First-principles data

MnCr5As2 (P-4m2), no spin by GGA-PBE → shear modulus 112 GPa, Young's modulus of elasticity 289 GPa
Sr2LaSbO6 (R-3) by r²SCANh → calculated bandgap 5.54 eV
LaTl2 (Imma) by r²SCAN → E_f -0.44 eV atom⁻¹
tetragonal CaSi2 by the RPA on formation and cohesion (on PBEsol's orbitals) → RPA-calculated E_form -0.30 eV atom⁻¹, RPA atomization energy per atom 3.70 eV atom⁻¹; vs experimental value: CaSi2 (6-layer polytype, R-3m): formation enthalpy -113.4 kJ/mol (powder, 298 K, Knudsen effusion mass spectrometry and microbalance)
FeSbO3 (R3m) by r²SCAN+U → magnetization M 0.00 μ_B/atom
ZrTl2O3 (Cmcm) by HSEsol → calculated smallest valence-to-conduction band separation at the same k-point 3.25 eV, density 8.29 g/cm3, energy relative to competing phases 168 meV per atom
monoclinic Cr5Te8 by GGA-PBE → density 6.43 g/cm3, energy relative to competing phases -8 meV per atom, E_coh 3.27 eV atom⁻¹, electronic density of states at the Fermi level N(EF) 0.33 per eV per atom
CsI (P63/mmc) by r²SCAN → magnetization M 0.00 μ_B/atom
In2CuAgTe4 (I-4) by HSEsol → E_f -0.39 eV atom⁻¹
Be2ScAlSi2O10H2 (Pc), no spin by r²SCAN+rVV10 → cell volume per atom 9.1 Å3/atom
ZnCuNi2 (I4/mmm) by r²SCAN+rVV10 → E_f -0.10 eV atom⁻¹
Be2Mn2RbP3 (P4mm) by r²SCAN+rVV10 → calculated smallest valence-to-conduction band separation at the same k-point 0.08 eV
Ruddlesden-Popper Al2Gd2SrO7 by GGA-PBE → cell volume per atom 11.6 Å3/atom
Ga2CuRh3 (P-3m1), pair: Cu Ga by PET-MAD, in a cluster expansion on structures that the potential relaxed and DFT didn't → critical temperature for disordering predicted by a machine-learned interatomic potential's cluster expansion 816 K, temperature of complete disorder from a cluster expansion fitted to a machine-learned potential 882 K, fraction of antisite defects at 1000 K (ML potential cluster expansion) 66.7 %, energy of ordering from the cluster expansion of a machine-learned force field 34 meV per atom
MnO(OH) (P1) by r²SCAN+U → maximum local magnetic moment 3.42 μ_B, magnetic polarization J 0.00 T, magnetic energy difference ΔE = E_other − EFM (lowest-energy other order) -7.3 meV per magnetic atom
PaOF3 (P3) by HSE → calculated smallest valence-to-conduction band separation at the same k-point 5.19 eV
RuMgSi (Pnma) by r²SCAN → B0 145 GPa
BeCu2 (I4/mcm) by r²SCAN → cell volume per atom 10.2 Å3/atom
Cd2CaAsP (P3m1) by DD-RSH-CAM with spin-orbit coupling → calculated lowest direct band-to-band transition energy minus band gap in DD-RSH-CAM 0.00 eV
Li2TaN2 (P-3m1) by r²SCAN → B0 150 GPa
Ba2Mg3As2Te2 (P2/m) by r²SCAN → r2SCAN electronic dielectric constant 6.51
La3S4 (I-43d), no spin by GGA-PBE → E_f -2.17 eV atom⁻¹; vs experimental value: La3S4 (I-43d): formation enthalpy -401 kcal/mol, or -2.48 eV/atom (298 K)
defect chalcopyrite Ga2MnS4 by r²SCAN → maximum local magnetic moment 4.20 μ_B, magnetic polarization J 0.00 T, magnetic energy difference ΔE = E_other − EFM (lowest-energy other order) -7 meV per magnetic atom
Ba3FeIrO7 (I4mm) by r²SCAN → cell volume per atom 14.3 Å3/atom
ZnLiSb (F-43m) by HSE → magnetization M 0.00 μ_B/atom
AgCl3 (P-421m) by GGA-PBE → density 2.66 g/cm3, energy relative to competing phases 70 meV per atom, E_coh 1.92 eV atom⁻¹
CoNiLi2O4 (P-1) by r²SCAN+U → magnetization M 0.00 μ_B/atom
ordered Ba0.25Ca0.75Se (Pm-3m) by r²SCAN → calculated bandgap 2.36 eV
chalcopyrite GaLiSe2 by GGA-PBE → calculated smallest valence-to-conduction band separation at the same k-point 2.03 eV; vs experimental value: band gap 3.3 eV (powder, diffuse reflectance)
Ca2CdTeO6 (P21/c) by r²SCAN → shear modulus 58 GPa, Young's modulus of elasticity 151 GPa
Cr2Al2Bi2O9 (P2) by r²SCAN (remark: the magnetic order is undecided) → magnetization M 0.00 μ_B/atom
AlRu2Sc6 (Immm) by r²SCAN → density 4.45 g/cm3, energy relative to competing phases 40 meV per atom, E_coh 4.90 eV atom⁻¹, electronic density of states at the Fermi level N(EF) 0.75 per eV per atom